Simulation summary

According to HSE06, Bi2Ge2PoTe4 [P3m1, no. 156] has a calculated least direct gap of 0.60 eV.

At the RPBE against the same mixture relaxed again level, Ir2Er6CaPo2 [Imm2, no. 44] (compare: mixture) shows an energy in RPBE above the mixture of its competing phases of 66 meV per atom.

In experiments on HgSO4 (Pmn21), the band gap is 4.13 eV (298 K, UV-Vis-NIR transmittance). According to r²SCANh, mercuric sulfate [Cmcm, no. 63] has a calculated band gap of 2.78 eV.

According to r2SCAN, CoW3B3 [Cmcm, no. 63] has a formation energy of -0.42 eV per atom.

According to HSEsol, Cs2TiO3 [Cmcm] has a magnetic moment of 0.00 μB per atom.

At the r2SCAN level, Ti2B5 [R-3m, no. 166] shows a shear modulus of 99.6 GPa and a Young's modulus of 264 GPa.

At the r2SCAN level, NiAuC3N3 [P2_1/m, no. 11] shows a largest atomic moment of 1.56 μB, a magnetisation of 0.00 T and a lead of parallel spins over the best other order of -17 meV per magnetic atom.

According to r²SCAN+rVV10, strontium hydroxide [Cmc2_1, no. 36] has a density of 3.44 g/cm³ and a cohesive energy of 4.40 eV/atom.